{"compound": "ordered Mg₀.₂₅Hg₀.₂₅Zn₀.₅S", "space_group": "No. 156", "method": "DFT-PBEsol", "elastic stiffness constant C13 [GPa]": 46.44, "elastic stiffness constant C33 [GPa]": 124.9, "elastic stiffness constant C44 [GPa]": 17.31, "VRH Poisson's ratio": 0.352, "polycrystalline P-wave velocity [km/s]": 4.530, "polycrystalline shear wave velocity [km/s]": 2.166}
{"compound": "ordered AlAs₀.₅Sb₀.₅", "space_group": "No. 160", "method": "DFT-PBE", "elastic stiffness constant C13 [GPa]": 28.70, "elastic stiffness constant C33 [GPa]": 115.0, "elastic stiffness constant C44 [GPa]": 29.36}
{"compound": "ordered InSe₀.₅S₀.₅", "space_group": "No. 164", "method": "revPBE+D3(BJ)", "elastic stiffness constant C13 [GPa]": 16.44, "elastic stiffness constant C33 [GPa]": 50.57, "elastic stiffness constant C44 [GPa]": 12.39}
{"compound": "PtBi2", "space_group": "I4/mmm", "method": "DFT-PBEsol", "elastic stiffness constant C13 [GPa]": 46.52, "elastic stiffness constant C33 [GPa]": 76.08, "elastic stiffness constant C44 [GPa]": 21.27, "VRH Poisson's ratio": 0.376, "polycrystalline P-wave velocity [km/s]": 2.509, "polycrystalline shear wave velocity [km/s]": 1.118}
{"compound": "ordered In₀.₂Ga₀.₈As", "space_group": "No. 82", "method": "DFT-PBEsol", "elastic stiffness constant C13 [GPa]": 48.47, "elastic stiffness constant C33 [GPa]": 102.7, "elastic stiffness constant C44 [GPa]": 49.99, "VRH Poisson's ratio": 0.255, "Vickers hardness HV from an empirical formula [GPa]": 5.881}
{"compound": "Al1 N2 Ti1", "space_group": "No. 156", "method": "DFT-PBEsol", "elastic stiffness constant C13 [GPa]": 132.4, "elastic stiffness constant C33 [GPa]": 315.1, "elastic stiffness constant C44 [GPa]": 76.33, "VRH Poisson's ratio": 0.307, "polycrystalline P-wave velocity [km/s]": 9.159, "polycrystalline shear wave velocity [km/s]": 4.830}
{"compound": "Cu1 In1 S1 Te1", "space_group": "No. 160", "method": "DFT-PBEsol", "elastic stiffness constant C13 [GPa]": 39.50, "elastic stiffness constant C33 [GPa]": 90.48, "elastic stiffness constant C44 [GPa]": 15.79, "VRH Poisson's ratio": 0.389, "polycrystalline P-wave velocity [km/s]": 3.741, "polycrystalline shear wave velocity [km/s]": 1.592}
{"compound": "Se1 Te2 Zn3", "space_group": "No. 156", "method": "PBEsol+D3", "elastic stiffness constant C13 [GPa]": 35.12, "elastic stiffness constant C33 [GPa]": 94.53, "elastic stiffness constant C44 [GPa]": 18.19, "VRH Poisson's ratio": 0.329, "polycrystalline P-wave velocity [km/s]": 3.851, "polycrystalline shear wave velocity [km/s]": 1.944}
{"compound": "B1 Ga1 P2", "space_group": "No. 160", "method": "DFT-PBEsol", "elastic stiffness constant C13 [GPa]": 50.01, "elastic stiffness constant C33 [GPa]": 281.4, "elastic stiffness constant C44 [GPa]": 73.85, "VRH Poisson's ratio": 0.208, "Vickers hardness HV from an empirical formula [GPa]": 12.23, "polycrystalline P-wave velocity [km/s]": 7.616}
{"compound": "ordered In₀.₅Ga₀.₅Se", "space_group": "No. 160", "method": "PBE+D3(BJ)", "elastic stiffness constant C13 [GPa]": 12.57, "elastic stiffness constant C33 [GPa]": 35.73, "elastic stiffness constant C44 [GPa]": 10.49}
{"compound": "ordered Ge₀.₁Si₀.₉", "space_group": "No. 119", "method": "DFT-PBEsol", "elastic stiffness constant C13 [GPa]": 60.64, "elastic stiffness constant C33 [GPa]": 151.5, "elastic stiffness constant C44 [GPa]": 72.79, "VRH Poisson's ratio": 0.228, "Vickers hardness HV from an empirical formula [GPa]": 9.182}
{"compound": "C2 W1 Zr1", "space_group": "No. 187", "method": "DFT-PBEsol", "elastic stiffness constant C13 [GPa]": 163.5, "elastic stiffness constant C33 [GPa]": 627.9, "elastic stiffness constant C44 [GPa]": 122.7, "VRH Poisson's ratio": 0.277, "polycrystalline P-wave velocity [km/s]": 6.876, "polycrystalline shear wave velocity [km/s]": 3.821}
{"compound": "Zr2Rh2BiSb", "space_group": "R3m", "method": "DFT-PBE", "elastic stiffness constant C13 [GPa]": 91.24, "elastic stiffness constant C33 [GPa]": 204.2, "elastic stiffness constant C44 [GPa]": 57.05}
{"compound": "Cr2 Te3", "space_group": "No. 148", "method": "DFT-PBEsol", "elastic stiffness constant C13 [GPa]": 33.32, "elastic stiffness constant C33 [GPa]": 70.07, "elastic stiffness constant C44 [GPa]": 41.12, "maximum site-projected spin moment [μ_B]": 2.982, "expt.": "Cr2 Te3 (P-31c): ordered moment 2.78 μB (for Cr, the largest of three Cr sites, by neutron scattering, on a single crystal)"}
{"compound": "ordered CuIn₀.₅Ga₀.₅O₂", "space_group": "No. 164", "method": "DFT-PBE", "elastic stiffness constant C13 [GPa]": 95.54, "elastic stiffness constant C33 [GPa]": 368.8, "elastic stiffness constant C44 [GPa]": 23.65}
{"compound": "Hg1 Pb1 Se2", "space_group": "No. 160", "method": "DFT (LDA)", "elastic stiffness constant C13 [GPa]": 16.50, "elastic stiffness constant C33 [GPa]": 38.45, "elastic stiffness constant C44 [GPa]": 5.12, "VRH Poisson's ratio": 0.356}
{"compound": "Ga1 Li1 Se2", "space_group": "No. 122", "method": "DFT-PBEsol", "elastic stiffness constant C13 [GPa]": 34.97, "elastic stiffness constant C33 [GPa]": 52.70, "elastic stiffness constant C44 [GPa]": 25.45, "VRH Poisson's ratio": 0.317, "polycrystalline P-wave velocity [km/s]": 3.829, "polycrystalline shear wave velocity [km/s]": 1.982}
{"compound": "NbRu2Al", "space_group": "P4/mmm", "method": "DFT-PBE", "elastic stiffness constant C13 [GPa]": 144.3, "elastic stiffness constant C33 [GPa]": 396.4, "elastic stiffness constant C44 [GPa]": 99.47}
{"compound": "Ge1 Si1 W1", "space_group": "No. 107", "method": "DFT-PBE", "elastic stiffness constant C13 [GPa]": 92.93, "elastic stiffness constant C33 [GPa]": 415.3, "elastic stiffness constant C44 [GPa]": 163.4}
{"compound": "ordered In₀.₅Al₁.₅O₃", "space_group": "No. 146", "method": "DFT-PBE", "elastic stiffness constant C13 [GPa]": 99.79, "elastic stiffness constant C33 [GPa]": 341.3, "elastic stiffness constant C44 [GPa]": 95.08}
{"compound": "HfMoN2", "space_group": "P-6m2", "method": "DFT-PBEsol", "elastic stiffness constant C13 [GPa]": 175.8, "elastic stiffness constant C33 [GPa]": 655.8, "elastic stiffness constant C44 [GPa]": 192.5, "VRH Poisson's ratio": 0.242, "polycrystalline P-wave velocity [km/s]": 6.991, "polycrystalline shear wave velocity [km/s]": 4.078}
{"compound": "Sn3S5Se", "space_group": "P3m1", "method": "PBE+D3(BJ)", "elastic stiffness constant C13 [GPa]": 14.11, "elastic stiffness constant C33 [GPa]": 29.91, "elastic stiffness constant C44 [GPa]": 11.16}
{"compound": "CaGeSi", "space_group": "R3m", "method": "DFT-PBE", "elastic stiffness constant C13 [GPa]": 23.35, "elastic stiffness constant C33 [GPa]": 118.5, "elastic stiffness constant C44 [GPa]": 40.11, "VRH Poisson's ratio": 0.196, "polycrystalline P-wave velocity [km/s]": 5.815, "polycrystalline shear wave velocity [km/s]": 3.576}
{"compound": "Ga2 In1 O6 Sc1", "space_group": "No. 164", "method": "DFT-PBEsol", "elastic stiffness constant C13 [GPa]": 141.9, "elastic stiffness constant C33 [GPa]": 277.9, "elastic stiffness constant C44 [GPa]": 99.04}
{"compound": "Bi1 I6 Sb1", "space_group": "No. 146", "method": "PBE+D3(BJ)", "elastic stiffness constant C13 [GPa]": 5.86, "elastic stiffness constant C33 [GPa]": 18.61, "elastic stiffness constant C44 [GPa]": 6.04, "VRH Poisson's ratio": 0.254}
{"compound": "B1 Cu2 Ga1 Se4", "space_group": "No. 82", "method": "DFT (LDA)", "elastic stiffness constant C13 [GPa]": 74.54, "elastic stiffness constant C33 [GPa]": 127.7, "elastic stiffness constant C44 [GPa]": 54.12}
{"compound": "ZrMoN2", "space_group": "P-6m2", "method": "DFT-PBEsol", "elastic stiffness constant C13 [GPa]": 177.3, "elastic stiffness constant C33 [GPa]": 617.0, "elastic stiffness constant C44 [GPa]": 175.7}
{"compound": "Ga1 Pt1 Sr1 Zn1", "space_group": "No. 160", "method": "DFT-PBEsol", "elastic stiffness constant C13 [GPa]": 25.33, "elastic stiffness constant C33 [GPa]": 85.76, "elastic stiffness constant C44 [GPa]": 15.69, "VRH Poisson's ratio": 0.316, "polycrystalline P-wave velocity [km/s]": 3.649, "polycrystalline shear wave velocity [km/s]": 1.892}
{"compound": "In2Ga2SSe3", "space_group": "P3m1", "method": "PBE+D3(BJ)", "elastic stiffness constant C13 [GPa]": 11.05, "elastic stiffness constant C33 [GPa]": 39.75, "elastic stiffness constant C44 [GPa]": 8.65}
{"compound": "C2 Ti1 V1", "space_group": "No. 123", "method": "DFT-r2SCAN", "elastic stiffness constant C13 [GPa]": 136.9, "elastic stiffness constant C33 [GPa]": 600.1, "elastic stiffness constant C44 [GPa]": 202.0, "VRH Poisson's ratio": 0.206, "polycrystalline P-wave velocity [km/s]": 10.32, "polycrystalline shear wave velocity [km/s]": 6.279}
{"compound": "InAlS3", "space_group": "R3c", "method": "DFT-PBE", "elastic stiffness constant C13 [GPa]": 45.98, "elastic stiffness constant C33 [GPa]": 130.9, "elastic stiffness constant C44 [GPa]": 30.56, "VRH Poisson's ratio": 0.304, "polycrystalline P-wave velocity [km/s]": 5.723, "polycrystalline shear wave velocity [km/s]": 3.034}
{"compound": "NbCo2Ni", "space_group": "P4/mmm", "method": "DFT-PBEsol", "elastic stiffness constant C13 [GPa]": 193.5, "elastic stiffness constant C33 [GPa]": 364.9, "elastic stiffness constant C44 [GPa]": 163.7, "VRH Poisson's ratio": 0.277}